Computed values

| compound | symmetry | system | method | remark | result | experimental value |
|---|---|---|---|---|---|---|
| CaPdAg4 | #216 | -1% (111) biaxial strain | DFT (r2SCAN) | - | volume 19.0 Å³/atom | - |
| YInO3 | #33 | - | vdW-DF-cx | - | computed band gap 2.76 eV | YInO3 (P63cm): band gap = 3.8 eV (powder, diffuse reflectance edge) |
| HfZr2VN4 | P-6m2 | - | r²SCAN+SOC | - | energy of formation -1.59 eV/atom | - |
| Ni4HgSb | #12 | - | DFT (PBEsol) | - | volume 13.4 Å³/atom | - |
| KLiCdS2 | #119 | - | DFT (PBEsol) | - | static permittivity 13.0 | - |
| In5N3P2 | #166 | - | DFT (PBEsol) | - | energy of formation 0.23 eV/atom | - |
| MgSrF2 | R-3m | - | hybrid DFT (HSE06) | - | lowest optical phonon at the zone centre (negative if imaginary) -108.7 cm⁻¹ | - |
| SnWMoSe6 | #8 | - | optB88-vdW | - | density of states within about 0.2 eV of the Fermi level 0.341 states/eV per atom | - |
| LaZrCo2Ga2 | #164 | - | MACE-MPA-0 (machine-learned potential) | without LO-TO splitting | top optical phonon 186 cm-1 | - |
| CsRbCdMg2O4 | #8 | - | MACE-MPA-0+D3(BJ) (machine-learned potential) | - | lowest optical phonon at the zone centre (negative if imaginary) 29.52 cm⁻¹ | - |
| Be2CdZn2S5 | #160 | under 4 GPa pressure | hybrid DFT (HSE06) | - | computed band gap 3.31 eV | - |
| In5AlAs2Sb4 | P3m1 | - | DFT (PBEsol) | without LO-TO splitting | top optical phonon 308 cm-1 | - |
| Cd4Mg2STe5 | #156 | - | PET-OMat-S+D3(BJ) (machine-learned potential) | - | energy of formation -0.56 eV/atom | - |
| W2TiCr3 | #38 | - | DFT (PBEsol) | - | volume 13.3 Å³/atom | - |
| NiCu2Zn | #123 | - | PET-OMAD-S (machine-learned potential) | - | bulk modulus 158 GPa | - |
| Ga5N4As | #44 | in the Al5N4As lattice | DFT (PBEsol) | - | lowest optical phonon at the zone centre (negative if imaginary) 76.29 cm⁻¹ | - |
| KIrS2 | #160 | - | DFT (LDA) | without LO-TO splitting | top optical phonon 362 cm-1 | - |
| Pt3TeSSe4 | #156 | - | r²SCAN+D3(BJ) | without LO-TO splitting | top optical phonon 297 cm-1 | - |
| Ge4SnC3 | #156 | - | DFT (r2SCAN) | without LO-TO splitting | top optical phonon 801 cm-1 | - |
| ordered Ba3In0.5Ga0.5O5 | #121 | - | hybrid DFT (HSE06) | - | computed band gap 0.00 eV | - |
| Pt3Ni2 | #12 | - | PET-OMat-S (machine-learned potential) | without LO-TO splitting | top optical phonon 209 cm-1 | - |
| TiVCo2Bi2 | P-4m2 | - | PET-OMat-S (machine-learned potential) | without LO-TO splitting | top optical phonon 241 cm-1 | - |
| CoGeSTe | #8 | in the SnGeSTe lattice | BLYP | - | density of states within about 0.2 eV of the Fermi level 0.646 states/eV per atom; spin polarisation near the Fermi level -59.87 %; largest spin moment on one atom 1.502 μB | - |
| Pb3GeSn2 | P3m1 | - | DFT (r2SCAN) | - | volume 36.4 Å³/atom | - |